Computed values

## CsAsTe2 (P21/c)
r²SCAN+rVV10 results
shear modulus: 8 GPa
Young's modulus: 21 GPa

## Sc3MoN4 (scandium molybdenum nitride) (#2)
r2SCAN results
formation energy: -1.79 eV per atom

## tetragonal PbTiO3
derived from AMSET without the carriers' screening of phonons (r²SCAN's bands fitted to HSE06's, with spin-orbit coupling), and from the phonons' Boltzmann equation (r²SCAN+U) results
peak p-type ZT at 900 K with the lattice thermal conductivity scaled from 300 K: 0.249

## Bi2OSe2 (#129)
AMSET without the carriers' screening of phonons (r²SCAN's bands fitted to HSE06's, with spin-orbit coupling) results
Fröhlich scattering fraction for holes in the impurity-free crystal at 600 K: 96 %
thermoelectric power factor (PF) anisotropy ratio, best/worst axis, with hole doping optimized for the best axis (AMSET, T = 600 K): 603.8
peak thermoelectric power factor (PF) for holes along the most favorable axis calculated with AMSET at 600 K: 24.3 μW/(cm K²)
AMSET electrical conductivity at 600 K for a hole concentration of 10¹⁹ cm⁻³: 89 S/cm
AMSET carrier mobility at a p-type doping level of 10¹⁹ cm⁻³ and T = 600 K: 53 cm²/Vs

## oP10-CrB4
r2SCAN results
cell volume per atom: 7.3 A^3/atom
lab value: CrB4 (Immm): volume = 7.45 Å³/atom (diffraction)

## Rb2SnP2 (rubidium tin phosphide) (#72)
r²SCAN+rVV10 results
cell volume per atom: 33.5 A^3/atom

## GeSbS (#12)
rev-vdW-DF2 results
net spin moment: 0.00 μB/atom

## MgGa2SiN4 (#121)
HSE06 results
Nv*K* (electrons, HSE06): 1
me* (HSE06, lightest direction): 0.28 m0
HSE06 conduction-band effective mass in the heavy-mass direction: 0.37 m0
minimum vertical separation between the two lowest conduction bands near the CBM (HSE06): 0.37 eV
assured n-type complexity factor calculated with the HSE06 hybrid functional: 1
assured conduction-band density of states effective mass at the HSE06 level: 0.30 m0